Crystal; Symmetry; System; Theory; Remark; Result; experimental value
anatase TiO2; I41/amd; -; PBEsol; -; "lowest optical phonon at the zone centre (negative if imaginary) 139.5 cm⁻¹; mean electronic relative permittivity 6.716"; electronic permittivity 6.25 (anatase, at 600 nm)
MgLa2O4; I4/mmm; -; PBEsol; -; computed band gap 2.36 eV; -
wurtzite AlN; P63mc; [1-100]–[0001] shear strain: +1.12%; PBEsol; without LO-TO splitting; top optical phonon 715 cm⁻¹; AlN (F-43m): highest zone-centre phonon 646 cm⁻¹ (film, infrared spectroscopic ellipsometry)
RbLuSe2; R-3m; -; HSE06; -; computed band gap 2.91 eV; -
LiMg2Mn3O8; R3m; -; PBE+U; -; net moment 0.71 μB per atom; -
o-HfO2; Pca21; biaxially strained by -0.75% in the (001) plane; LDA; -; volume 10.5 Å³ per atom; unstrained HfO2 (P21/c): volume 11.53 Å³/atom (diffraction)
HfZrTi2NbN5; Imm2; +1% uniaxial strain along [010]; PET-OMAD-S (machine-learned potential); -; volume 10.6 Å³ per atom; -
GaAl2BP4; Pm; -; PBE; -; computed smallest direct gap 0.913 eV; -